First-principles data

CdLa2 (No. 63) by rev-vdW-DF2 -> electronic DOS in a window of about ±0.2 eV centered on the Fermi energy 1.034 states/eV per atom
Ti4S5Te3 (No. 156), ε_[11-20] = +2.4%, uniaxial by r2SCAN+D3(BJ) -> calculated E_gap 0.00 eV
MoMnIrGe (No. 44) by MACE-MPA-0 (machine-learned potential) -> average volume per atom 14.2 Å³ per atom
Zr2PtS4Se2 (No. 156) by vdW-DF3-opt1 -> formation energy -1.24 eV atom⁻¹
Mo3Pt (No. 10) by r2SCAN meta-GGA -> average volume per atom 15.5 Å³ per atom [experimental value: Mo3Pt (Pm-3n): volume = 15.50 Å³/atom (diffraction)]
Ca2Pd2Sn (No. 71) by DFT (PBEsol) -> softest optical mode frequency at q = 0 (negative if unstable) 76.19 cm⁻¹, electron-phonon mass enhancement parameter λ 0.283, electron mean free path at 300 K 10.24 nm
Ti4W (I4/m) by SevenNet-l3i5 (machine-learned potential) (remark: without LO-TO splitting) -> highest phonon wavenumber at q = 0 (without LO–TO splitting) 192 cm⁻¹
Pd5Ag3 (No. 65), ε_[010] = -0.8%, uniaxial by rMS-RPBEl -> average volume per atom 15.6 Å³ per atom
TiPb2O6 (P-31m) by WC -> average volume per atom 12.6 Å³ per atom
TaC (No. 63) by DFT (PBEsol) -> electronic DOS in a window of about ±0.2 eV centered on the Fermi energy 0.270 states/eV per atom, Fermi velocity averaged over the Fermi surface 7.179 10⁵ m/s, isotropically averaged Drude plasma energy 5.623 eV, ρ0λ averaged over transport directions 11.81 10⁻¹⁶ Ω m² [experimental value: TaC (Fm-3m): plasma energy = 7.9 eV (fit to optical phase data)]
Ca4BiTe2Br (No. 139) by GAM (remark: doubtful) -> average electron effective mass 0.39 mₑ
Y2PTe (No. 166) by DFT-LDA -> average volume per atom 24.3 Å³ per atom
AuPbCl3 (Pm) by optB86b-vdW -> average electron effective mass 0.97 mₑ
InGa3P4 (No. 156), biaxially strained by -2.4% in the (10-10) plane by DFT-LDA -> elastic strain energy 14.05 meV per atom, ⟨σ∥⟩ (tension positive) -4.457 GPa
KAgF2 (No. 166) by r2SCAN meta-GGA -> average volume per atom 21.1 Å³ per atom
Pd10ZnAg (No. 12) by r2SCAN meta-GGA -> electronic DOS in a window of about ±0.4 eV centered on the Fermi energy 1.205 states/eV per atom
HgS (No. 59) by HSE06 hybrid DFT -> calculated Eg (direct) 0.678 eV [experimental value: HgS (α (cinnabar, hexagonal), P3121): band gap = 2.0 eV]
YBiO4 (No. 13) by DFT (PBEsol) -> bulk elastic modulus 132 GPa
Ag2CdSnSe4 (No. 6) by PET-OMAD-S (machine-learned potential) -> formation energy -0.25 eV atom⁻¹ [experimental value: Ag2CdSnSe4 (orthorhombic, Cmc21): formation enthalpy = -300.8 kJ/mol, or -0.3897 eV/atom (298 K, EMF)]
Zn2Al2Se3Te2 (No. 164) by rVV10 -> Voigt–Reuss–Hill shear modulus 17.72 GPa, E_VRH 45.78 GPa, c11 76.84 GPa, c12 31.90 GPa, c13 15.33 GPa
Zr4PdAu (No. 123) by LDA (VWN)+SOC -> electronic DOS in a window of about ±0.2 eV centered on the Fermi energy 0.585 states/eV per atom
AlAu2Cu9 (No. 164) by DFT (PBEsol) -> softest optical mode frequency at q = 0 (negative if unstable) 65.70 cm⁻¹
brownmillerite Sr2In2O5 (Ima2), -1.2% biaxial strain in the (100) plane by HSE06 hybrid DFT -> calculated E_gap 2.27 eV
InGa3NP2As (No. 25), biaxially strained by +1.5% in the (001) plane by MACE-MPA-0 (machine-learned potential) (remark: without LO-TO splitting) -> highest phonon wavenumber at q = 0 (without LO–TO splitting) 443 cm⁻¹
CuSbS4 (No. 15) by r2SCAN+D4 (remark: doubtful) -> average electron effective mass 0.85 mₑ
TiAs2O6H2 (No. 147) by HSE06+D3(BJ) -> calculated Eg (direct) 4.940 eV, hole effective mass mh* harmonically averaged over directions 1.044 mₑ, Voigt–Reuss–Hill shear modulus 34.31 GPa, E_VRH 78.22 GPa, c11 118.2 GPa, c12 -5.60 GPa
ScInN2 (R3m), +1.5% uniaxial strain along [0001], other dimensions held by evGW@r2SCAN -> calculated E_gap 2.22 eV
Ta2VSi6 (No. 21) by HSE06 hybrid DFT -> calculated E_gap 0.00 eV
Sn2CGe (R3m) by PET-OMAD-S (machine-learned potential) -> Voigt–Reuss–Hill shear modulus 27.74 GPa, E_VRH 73.99 GPa, c11 108.5 GPa, c12 48.95 GPa, c13 52.43 GPa, c33 150.8 GPa
As2OSe2 (No. 12) by rVV10 -> formation energy -0.40 eV atom⁻¹
Ba9TeSe2 (C2/m) by r2SCAN meta-GGA -> formation energy -1.04 eV atom⁻¹
BaPt2Zn4 (I4/mmm) by MACE-MPA-0 (machine-learned potential) -> Voigt–Reuss–Hill shear modulus 27.90 GPa, E_VRH 75.87 GPa, c11 132.5 GPa, c12 87.09 GPa, c13 41.14 GPa, c33 208.8 GPa